Simulation summary

We ran HSEsol on As6Ba3Cu2MgMn6Te2 (Imm2, #44) and found that its volume per atom is 23.4 Å³/atom.
We ran r²SCAN+U on MnNa4O4 (P-421c, #114) and found that its volume per atom is 13.1 Å³/atom.
When FeInO3 (Pna21, #33) is calculated with r²SCAN, the volume per atom is 12.1 Å³/atom. As measured, FeInO3 (P63/mmc) has a volume of 11.67 Å³/atom (296 K, diffraction).
We ran r²SCAN on Au2Hf2O5 (C2/m, #12) and found that its volume per atom is 14.1 Å³/atom.
We ran r²SCAN+U on O6TiV2 (I4/mmm, #139) and found that its volume per atom is 8.9 Å³/atom.
We ran r²SCAN on Ag2Pd5Si3 (Pm, #6) and found that its volume per atom is 14.9 Å³/atom.
When HfFeSi3 (Pba2) is calculated with r²SCAN, the volume per atom is 14.4 Å³/atom.
We ran r²SCAN+rVV10 on CoGeNS2 (Pmm2, #25) and found that its volume per atom is 15.3 Å³/atom.